FeCo2NiGe8 (P4/mmm), at 4 GPa by DFT-r2SCAN → mean atomic volume 14.4 Å3/atom
Cd2HgF6 (P-3m1, trigonal), -3% biaxial strain parallel to (0001) by DFT-PBEsol → mean atomic volume 13.2 Å3/atom
TiSiC2 (P3m1, trigonal), -1.2% biaxial strain parallel to (0001) by PET-OMAD-S (machine-learned potential) → mean atomic volume 11.5 Å3/atom
NaBaZrBiO6 (F-43m, cubic), +0.5% biaxial strain parallel to (001) by PET-OMat-S (machine-learned potential) → mean atomic volume 15.1 Å3/atom
Ru3RhN (Pm-3m, cubic) by DFT-PBE → mean atomic volume 12.8 Å3/atom
Mg3Hg3Zn2Se8 (Cmm2, orthorhombic) by DFT-r2SCAN → mean atomic volume 26.5 Å3/atom
CdZnO2 (Pmc2_1, orthorhombic), +1.5% biaxial strain parallel to (010) by PBE+D3(BJ) → mean atomic volume 14.3 Å3/atom
In5NAs4 (I-4m2, tetragonal) by vdW-DF → mean atomic volume 28.1 Å3/atom
PZT 50/50 (Pb2ZrTiO6) (I4mm, tetragonal), -2.4% biaxial strain parallel to (001) by DFT-r2SCAN → mean atomic volume 13.7 Å3/atom
Zn2SSe (P3m1), at 1 GPa by PBE+D3 → mean atomic volume 20.7 Å3/atom
cubic perovskite rubidium nickel fluoride by RPBE → mean atomic volume 14.7 Å3/atom [observed: RbNiF3 (P63/mmc): volume = 14.09 Å³/atom (diffraction)]
HgCdSe2 (P3m1, trigonal), at p = 1 GPa by Stillinger-Weber (force field) → mean atomic volume 27.4 Å3/atom